DFT results

Formula; Space group; System; Theory; Remark; Result; observed
Ga1 Mg1 Pd6; P4/mmm; -; PET-OMAD-S (machine-learned potential); -; V/N 14.6 Å³ per atom; -
Ca2 Sb2 Sr2 Te1; I4/mmm; -; rSCAN; -; directional harmonic mean hole mass ⟨1/mh*⟩⁻¹ 0.302 m₀; -
Ag1 Au1 Y4 Zn2; Pmm2; -; hybrid DFT (HSE06); -; density of states within about 0.2 eV of the Fermi energy 0.479 states/eV per atom; -
Ge1 Mn1 O2; Cmc2_1; (010)-plane biaxial strain: -1%; SCAN+rVV10; -; net magnetic moment μ 0.00 μB/atom; -
B6 La1; Pm-3m; -; hybrid DFT (HSE06); -; V/N 10.1 Å³ per atom; volume 10.26 Å³/atom (diffraction)
Cr1 Mo1 N2; Cm; -; MACE-MPA-0 (machine-learned potential); -; "polycrystalline shear modulus in the Voigt-Reuss-Hill approximation 124.4 GPa; polycrystalline Young's modulus (Hill) 330.3 GPa; max. Γ phonon freq. (computed cell) 553.6 cm⁻¹; Poisson's ratio (Voigt–Reuss–Hill average) 0.328; longitudinal sound velocity vl (polycrystalline) 7.894 km s⁻¹; transverse sound velocity vt of the polycrystalline aggregate 3.998 km s⁻¹"; -
Ag2CaBr4; C2/m; -; DFT (r2SCAN); -; V/N 30.1 Å³ per atom; -
Cu2 Fe1 Ni9; P4/mmm; -; PBEsol+DMFT; -; "maximum dynamically screened moment of a d shell in the paramagnetic state 2.476 μB; instantaneous d-shell moment (maximum over sites) 2.715 μB"; -
Bi1 In1; P4/nmm; (100)-plane biaxial strain: +4.5%, cell clamped out of plane; DFT (r2SCAN); without LO-TO splitting; maximum zone-center phonon frequency (no LO-TO splitting) 128 cm⁻¹; -
Ag2 Ge1 S4 Zn1; I-42m; -; DFT-PBEsol; -; directional harmonic mean hole mass ⟨1/mh*⟩⁻¹ 0.249 m₀; -
ordered Cu2ZnSi0.5Ge0.5Se3Te; Pm; -; hybrid DFT (HSE06); -; "cell parameter a 6.970 Å; b-axis length 7.988 Å; cell parameter along the c axis 7.036 Å; density ρ 5.463 g cm⁻³; mean distance to the closest neighbouring atom 2.411 Å; ∠(a, c) of the conventional cell 109.5 °"; -
MgZrCoIn; F-43m; on the lattice of MgZrIrIn; DFT (r2SCAN); -; K0 0 GPa; -
SrMoWS6; C2/c; -; DFT-PBEsol; -; E_f -0.84 eV/atom; -
Pd4CuGa; C2/m; -; BEEF-vdW; -; E_f -0.37 eV/atom; -
TiBrI2; Ama2; +3% uniaxial strain along [010], other dimensions held; M06-SX; -; largest local magnetic moment (spin contribution) 0.955 μB; -
MgSbTe2Br; C2/m; -; mBEEF; -; E_f -0.71 eV/atom; -
Bi2 Fe1 O6; Pnnm; pressure: 20 GPa; PBEsol+DMFT; -; "maximum dynamically screened moment of a d shell in the paramagnetic state 1.328 μB; instantaneous d-shell moment (maximum over sites) 1.909 μB; quasiparticle mass enhancement factor m*/mb 2.394"; -
In1 Ni2; Cmcm; -; WC; -; density of states within about 0.2 eV of the Fermi energy 0.728 states/eV per atom; -
As2 Ce1 Ru2; I4/mmm; (001)-plane biaxial strain: -1%; DFT (r2SCAN); -; "density of states within about 0.2 eV of the Fermi energy 1.396 states/eV per atom; spin polarization around the Fermi energy 57.65 %; largest local magnetic moment (spin contribution) 0.549 μB"; -
cotunnite HfO2; Pnma; (001)-plane biaxial strain: +3%; DFT (r2SCAN); -; "d_max from Hf to its first coordination shell 2.564 Å; out-of-plane strain ε⊥ for the (001) orientation -2.490 %"; -
Cs1 Cu2 P1; I4_1/amd; pressure: 0.5 GPa; hybrid DFT (HSE06); -; computed energy band gap 1.69 eV; -
Hf1 Se5 Te5 W4; P3m1; -; r2SCAN+rVV10; -; "density ρ 8.992 g cm⁻³; mean distance to the closest neighbouring atom 2.649 Å; cell parameter a 3.517 Å; cell parameter along the c axis 33.55 Å; mean distance d_avg of the 6 nearest atoms from the W site 2.632 Å"; -
Co2 Fe1 Ta2; Immm; -; DFT (r2SCAN); -; net magnetic moment μ 0.59 μB/atom; -
In1 Pt2 U1; I4/mmm; (001)-plane biaxial strain: +1%; DFT-PBEsol; -; V/N 19.3 Å³ per atom; -
As1 Ga1 In2 P2; Immm; pressure: 10 GPa; DFT (r2SCAN); -; V/N 18.3 Å³ per atom; -
Ni3S4; C2/m; -; PET-MAD-S 1.6 (machine-learned potential); -; V/N 14.4 Å³ per atom; Ni3S4 (Fd-3m): volume 15.10 Å³/atom (diffraction)
Al1 Ru1 S6 Sr2; Fm-3m; -; WC; -; density of states within about 0.2 eV of the Fermi energy 0.969 states/eV per atom; -
C4H10Cl2N6O4Zn; P2_1/c; pressure: 2 GPa; DFT (r2SCAN); -; d_max from H to its first coordination shell 1.023 Å; -
beta-Bi2O3; -; -; PET-OMAD-S (machine-learned potential); -; V/N 16.7 Å³ per atom; volume 16.91 Å³/atom (diffraction)
TiCoGe; P63mc; -; MACE-MPA-0 (machine-learned potential); -; softest optical mode frequency at q = 0 (negative if unstable) 128.3 cm⁻¹; -
Al1 Co2 Nb1; Fm-3m; lattice fixed to that of NbIr2Al; hybrid DFT (HSE06); -; "density of states within about 0.2 eV of the Fermi energy 0.337 states/eV per atom; spin polarization around the Fermi energy -38.62 %; largest local magnetic moment (spin contribution) 1.703 μB"; unstrained Al1 Co2 Nb1 (Fm-3m): ordered moment 0.67 μB (for Co)
Al2 Co3; P4/mmm; -; SevenNet-0 (machine-learned potential); -; V/N 11.6 Å³ per atom; -